First-principles data

When MgZnSn2O6 (space group R3) is calculated with GGA-PBE, the V/N is 11.8 Å³ per atom.
We ran GGA-PBEsol on Ba2 Fe1 Nb1 O6 (space group I4/mmm) and found that its V/N is 13.2 Å³ per atom.
When Pb1 Sn4 Te5 (space group I4/mmm) is calculated with GGA-PBEsol, the V/N is 31.6 Å³ per atom.
We ran PET-OMat-S (machine-learned potential) on Ta4VC5 (space group R-3m) (+1% biaxial strain in the (0001) plane) and found that its V/N is 10.9 Å³ per atom.
When CdHgAsBr (space group R3m) is calculated with GGA-PBEsol, the V/N is 30.8 Å³ per atom.
When zinc-blende InP (space group F-43m) (+1% uniaxial strain along [111]) is calculated with RPBE, the V/N is 27.2 Å³ per atom. Experiment gives unstrained InP (F-43m) a volume of 25.41 Å³/atom (diffraction).
When ordered Mg0.25Cd0.5Zn0.25S (space group P3m1) (uniaxial strain ∥ [11-20]: -1.2%) is calculated with GGA-PBEsol, the V/N is 22.7 Å³ per atom.
We ran GGA-PBEsol on Ba3Ag2 (space group R-3) (-1% uniaxial strain along [11-20]) and found that its V/N is 38.7 Å³ per atom.
We ran GGA-PBEsol on LiInO2 (space group I41/amd) (-3% biaxial strain in the (001) plane) and found that its V/N is 10.9 Å³ per atom.
When Ge3N4 (space group P31c) (+4.5% biaxial strain in the (0001) plane) is calculated with PET-MAD-S 1.6 (machine-learned potential), the V/N is 13.2 Å³ per atom.
We ran DFT-LDA on SbSI (space group Pnma) and found that its V/N is 27.6 Å³ per atom. Experiment gives it a volume of 29.73 Å³/atom (diffraction).
When Re1 S4 Zn1 (space group P2/m) is calculated with SevenNet-l3i5 (machine-learned potential), the V/N is 17.0 Å³ per atom.
We ran optB88-vdW on Mo1 S1 Te1 (space group P6_3mc) and found that its V/N is 22.4 Å³ per atom.
When α-GeTe (space group R3m) is calculated with DFT-LDA, the V/N is 26.0 Å³ per atom. Experiment gives GeTe (Fm-3m) a volume of 27.27 Å³/atom (diffraction).
When Ba2 O6 Ta1 Y1 (space group P4/mmm) is calculated with MACE-MPA-0+D3(BJ) (machine-learned potential), the V/N is 15.4 Å³ per atom.
When ordered Hf0.25Ti0.75O2 (space group Cmmm) (-0.75% equibiaxial strain in (010)) is calculated with CHGNet 0.3.0 (machine-learned potential), the V/N is 11.0 Å³ per atom.
We ran GGA-PBE on Nb3 W1 (space group R-3m) and found that its V/N is 17.4 Å³ per atom.
When C2 Mo1 Si1 (space group P6_3mc) is calculated with SevenNet-l3i5 (machine-learned potential), the V/N is 11.5 Å³ per atom.
We ran PET-OMat-S (machine-learned potential) on ordered In0.5Ga0.5N (space group P3m1) (at 6 GPa) and found that its V/N is 13.4 Å³ per atom.
When Li8 O6 Sn1 (space group R-3) (-1% equibiaxial strain in (10-10)) is calculated with PET-OMat-S (machine-learned potential), the V/N is 8.9 Å³ per atom. Experimentally, unstrained Li8 O6 Sn1 (R-3) has a volume of 8.77 Å³/atom (diffraction).
When ordered HgS0.5Te0.5 (space group P-4m2) (uniaxial strain ∥ [001]: +1.5%) is calculated with GGA-PBEsol, the V/N is 29.9 Å³ per atom.
We ran PET-OMat-S (machine-learned potential) on ordered In0.8Ga0.2P0.2As0.8 (space group I4mm) (+1.5% equibiaxial strain in (001)) and found that its V/N is 23.1 Å³ per atom.
We ran PET-OMat-S (machine-learned potential) on C5 Hf2 Nb1 Ti2 (space group Imm2) (+1% equibiaxial strain in (001)) and found that its V/N is 11.6 Å³ per atom.
We ran DFT-LDA on Se8 Ti5 Tl1 (space group C2/m) and found that its V/N is 19.8 Å³ per atom. In the lab, it shows a volume of 21.22 Å³/atom (diffraction).
We ran MACE-MPA-0 (machine-learned potential) on cubic perovskite KFeF3 (remark: not the ground state) and found that its V/N is 15.0 Å³ per atom. Experimentally, KFeF3 (Pm-3m) has a volume of 13.98 Å³/atom (diffraction).
We ran GFN1-xTB (tight binding) on ordered WS1.25Se0.75 (space group Pm) (ordered Pm structure with 25% unlike-atom pairs) and found that its V/N is 17.7 Å³ per atom.
When Bi2 La3 O9 Ti1 (space group Cmmm) is calculated with MACE-MPA-0 (machine-learned potential), the V/N is 15.6 Å³ per atom.
We ran LAK on As1 Ca1 I1 Sr1 (space group Pmm2) (+0.5% equibiaxial strain in (001)) and found that its V/N is 45.4 Å³ per atom.
When Ca1 O3 Zn2 (space group R3) (at 5 GPa) is calculated with SevenNet-0 (machine-learned potential), the V/N is 13.4 Å³ per atom.
We ran vdW-DF-cx on SnWO5 (space group I4mm) and found that its V/N is 19.0 Å³ per atom.
We ran r2SCAN+rVV10 on ordered MoS0.5Se0.5Te (space group P-6m2) (ordered P-6m2 structure with 0% unlike-atom pairs) and found that its V/N is 22.3 Å³ per atom.
When Pb2ZrTiO6 (space group R3m) (-0.8% biaxial strain in the (0001) plane) is calculated with CHGNet 0.3.0 (machine-learned potential), the V/N is 14.0 Å³ per atom.